SrCd3O4 in No. 65, gap: HSE06, wavelength: 589, thickness: 500
functional: r²SCAN with independent particles and HSE06's gap
spread of the onset of absorption between polarisations: 0.14 eV
absorption coefficient at 589 nm: 0.02 per μm
limiting solar efficiency of a film 500 nm thick: 10.4 %
electronic permittivity by independent particles: 4.69

AgZn2InTe4 in No. 82
functional: r²SCAN with independent particles and HSE06's gap
spread of the onset of absorption between polarisations: 0.02 eV
electronic permittivity by independent particles: 8.07
limiting solar efficiency of a film 500 nm thick: 30.1 %
absorption coefficient at 589 nm: 4.87 per μm

K2CuNbSe4 in No. 70, gap: HSE06, wavelength: 589, thickness: 500
functional: r²SCAN with independent particles and HSE06's gap
spread of the onset of absorption between polarisations: 0.15 eV
absorption coefficient at 589 nm: 0.00 per μm
limiting solar efficiency of a film 500 nm thick: 6.3 %
electronic permittivity by independent particles: 5.45

scheelite SrWO4, gap: HSE06, wavelength: 589, thickness: 500
functional: r²SCAN with independent particles and HSE06's gap
spread of the onset of absorption between polarisations: 0.16 eV
absorption coefficient at 589 nm: 0.00 per μm
limiting solar efficiency of a film 500 nm thick: 0.0 %
electronic permittivity by independent particles: 3.65
Abbe number: 40.7

Nd4Ni3MnO12 in P-1, gap: HSE06, wavelength: 633, thickness: 200
functional: r²SCAN+U with independent particles and HSE06's gap
spread of the onset of absorption between polarisations: 0.07 eV
absorption coefficient at 633 nm: 28.21 per μm
limiting solar efficiency of a film 200 nm thick: 25.1 %
electronic permittivity by independent particles: 8.34

CuSbS3 in No. 148
functional: r²SCAN+rVV10 with independent particles and HSE06's gap
spread of the onset of absorption between polarisations: 0.66 eV
electronic permittivity by independent particles: 10.64
absorption coefficient at 589 nm: 15.27 per μm

Mg2HgTe3 in No. 9
functional: r²SCAN with independent particles and G0W0's gap
spread of the onset of absorption between polarisations: 0.04 eV
electronic permittivity by independent particles: 6.09
limiting solar efficiency of a film 30 nm thick: 4.3 %
absorption coefficient at 589 nm: 0.00 per μm

ScV2O6 in No. 8
functional: r²SCAN+U with independent particles and r²SCAN+U's gap
spread of the onset of absorption between polarisations: 0.16 eV
electronic permittivity by independent particles: 6.45
absorption coefficient at 589 nm: 1.45 per μm
limiting solar efficiency of a film 30 nm thick: 4.1 %

CuNbO3 in C2/m
functional: r²SCAN with independent particles and HSE06's gap
spread of the onset of absorption between polarisations: 0.10 eV
electronic permittivity by independent particles: 5.54
limiting solar efficiency of a film 500 nm thick: 14.7 %
absorption coefficient at 589 nm: 0.00 per μm

wurtzite-stannite Cu2ZnGeS4 in Pmn21
functional: r²SCAN with independent particles and HSE06's gap
spread of the onset of absorption between polarisations: 0.20 eV
electronic permittivity by independent particles: 6.96
limiting solar efficiency of a film 500 nm thick: 22.9 %
absorption coefficient at 589 nm: 2.91 per μm
measured: Cu2ZnGeS4 (phase not stated): electronic permittivity 6.3 (Sellmeier extrapolation to infinite wavelength, spectroscopic ellipsometry)

Ba2Ti6O11N2 in No. 8, gap: own, wavelength: 589, thickness: 500
functional: r²SCAN with independent particles and r²SCANh's gap
spread of the onset of absorption between polarisations: 0.26 eV
absorption coefficient at 589 nm: 0.00 per μm
limiting solar efficiency of a film 500 nm thick: 4.7 %
electronic permittivity by independent particles: 5.52
Abbe number: 10.1

LiGaO2 in Pna21, gap: G0W0, wavelength: 589, thickness: 500
functional: r²SCAN with independent particles and G0W0's gap
spread of the onset of absorption between polarisations: 0.10 eV
absorption coefficient at 589 nm: 0.00 per μm
limiting solar efficiency of a film 500 nm thick: 0.0 %
electronic permittivity by independent particles: 2.79
Abbe number: 59.8
measured: electronic permittivity 3.017 (along c, ellipsometry)

Ba2Cu7(AsO4)6 in P-1
functional: r²SCAN+U with independent particles and r²SCAN+U's gap
spread of the onset of absorption between polarisations: 0.22 eV
electronic permittivity by independent particles: 3.91
absorption coefficient at 589 nm: 0.00 per μm
limiting solar efficiency of a film 30 nm thick: 5.37 %

BaAg6O4 in Pnna
functional: r²SCAN with independent particles and HSE06's gap
spread of the onset of absorption between polarisations: 0.12 eV
electronic permittivity by independent particles: 5.74

γ-In2Se3 in P61
functional: r²SCAN with independent particles and HSE06's gap
spread of the onset of absorption between polarisations: 0.11 eV
electronic permittivity by independent particles: 6.82
limiting solar efficiency of a film 500 nm thick: 19.8 %
absorption coefficient at 589 nm: 1.03 per μm
measured: In2Se3 (phase not stated): electronic permittivity 9.53

Y4Zr3O12 in No. 2, gap: HSE06, wavelength: 589, thickness: 500
functional: r²SCAN with independent particles and HSE06's gap
spread of the onset of absorption between polarisations: 0.08 eV
absorption coefficient at 589 nm: 0.00 per μm
limiting solar efficiency of a film 500 nm thick: 0.0 %
electronic permittivity by independent particles: 3.93
Abbe number: 43.7

Al2GeS in I-42d, gap: HSE06, wavelength: 589, thickness: 500
functional: r²SCAN with independent particles and HSE06's gap
spread of the onset of absorption between polarisations: 0.20 eV
absorption coefficient at 589 nm: 0.00 per μm
limiting solar efficiency of a film 500 nm thick: 11.2 %
electronic permittivity by independent particles: 8.68

Ga2SnTe in No. 122, gap: HSE06, wavelength: 193, thickness: 500
functional: r²SCAN+rVV10 with independent particles and HSE06's gap
spread of the onset of absorption between polarisations: 0.05 eV
absorption coefficient at 193 nm: 159.46 per μm
limiting solar efficiency of a film 500 nm thick: 21.0 %
electronic permittivity by independent particles: 14.61

CuCr2O4 in No. 141
functional: r²SCAN+U with independent particles and r²SCAN+U's gap
spread of the onset of absorption between polarisations: 0.18 eV
electronic permittivity by independent particles: 8.00
absorption coefficient at 589 nm: 9.70 per μm
limiting solar efficiency of a film 30 nm thick: 5.3 %

Ba2SrTeO6 in No. 148, gap: HSE06, wavelength: 180, thickness: 500
functional: r²SCAN with independent particles and HSE06's gap
spread of the onset of absorption between polarisations: 0.02 eV
absorption coefficient at 180 nm: 26.52 per μm
limiting solar efficiency of a film 500 nm thick: 0.0 %
electronic permittivity by independent particles: 3.49
Abbe number: 47.5

BaTi2O5 in No. 63, gap: HSE06, wavelength: 589, thickness: 500
functional: r²SCAN with independent particles and HSE06's gap
spread of the onset of absorption between polarisations: 0.43 eV
absorption coefficient at 589 nm: 0.00 per μm
limiting solar efficiency of a film 500 nm thick: 0.2 %
electronic permittivity by independent particles: 4.95
Abbe number: 19.5

zinc-blende InP in F-43m
functional: r²SCAN+rVV10 with independent particles and HSE06's gap
spread of the onset of absorption between polarisations: 0.00 eV
electronic permittivity by independent particles: 9.13
absorption coefficient at 589 nm: 4.82 per μm
measured: electronic permittivity 9.61 (zincblende, from oscillator fit, infrared reflectance)

LaMo2O6 in P21
functional: r²SCAN+U with independent particles and r²SCAN+U's gap
spread of the onset of absorption between polarisations: 0.10 eV
electronic permittivity by independent particles: 5.48
absorption coefficient at 589 nm: 13.64 per μm
limiting solar efficiency of a film 50 nm thick: 11.9 %

Ag2CdSiTe4 in No. 121
functional: r²SCAN+rVV10 with independent particles and HSE06's gap
spread of the onset of absorption between polarisations: 0.22 eV
electronic permittivity by independent particles: 8.76
limiting solar efficiency of a film 500 nm thick: 30.1 %
absorption coefficient at 589 nm: 14.36 per μm

Cu2BeGeSe4 in No. 82
functional: r²SCAN with independent particles and HSE06's gap
spread of the onset of absorption between polarisations: 0.15 eV
electronic permittivity by independent particles: 8.47

Ag2HgSiSeS3 in No. 8, gap: own, wavelength: 589, thickness: 500
functional: r²SCAN with independent particles and r²SCANh's gap
spread of the onset of absorption between polarisations: 0.39 eV
absorption coefficient at 589 nm: 4.11 per μm
limiting solar efficiency of a film 500 nm thick: 23.7 %
electronic permittivity by independent particles: 6.74

Sb2Te3 in No. 12
functional: r²SCAN+D4 with independent particles and HSE06's gap
spread of the onset of absorption between polarisations: 0.29 eV
limiting solar efficiency of a film 500 nm thick: 17.9 %
electronic permittivity by independent particles: 23.83
absorption coefficient at 589 nm: 79.88 per μm
measured: Sb2Te3 (R-3m): electronic permittivity 32.5 (along c)

AgIn3Sb2Te2 in P-4m2
functional: r²SCAN with independent particles and HSE06's gap
spread of the onset of absorption between polarisations: 0.16 eV
electronic permittivity by independent particles: 11.06
limiting solar efficiency of a film 500 nm thick: 18.2 %
absorption coefficient at 589 nm: 9.71 per μm

Sb3AsS6 in No. 26
functional: r²SCAN with independent particles and HSE06's gap
spread of the onset of absorption between polarisations: 0.11 eV
electronic permittivity by independent particles: 13.09
limiting solar efficiency of a film 500 nm thick: 27.3 %
absorption coefficient at 589 nm: 12.72 per μm

ZnMnIn4S8 in Cm
functional: r²SCAN+rVV10 with independent particles and HSE06's gap
spread of the onset of absorption between polarisations: 0.06 eV
electronic permittivity by independent particles: 5.85
absorption coefficient at 589 nm: 0.08 per μm

Sc7V9O24 in P1
functional: r²SCAN+U with independent particles and r²SCAN+U's gap
spread of the onset of absorption between polarisations: 0.32 eV
electronic permittivity by independent particles: 5.25
absorption coefficient at 589 nm: 3.88 per μm
limiting solar efficiency of a film 30 nm thick: 4.55 %

Ba2MgH6 in No. 164, gap: G0W0, wavelength: 589, thickness: 500
functional: r²SCAN with independent particles and G0W0's gap
spread of the onset of absorption between polarisations: 0.34 eV
absorption coefficient at 589 nm: 0.00 per μm
limiting solar efficiency of a film 500 nm thick: 0.0 %
electronic permittivity by independent particles: 3.80
Abbe number: 26.4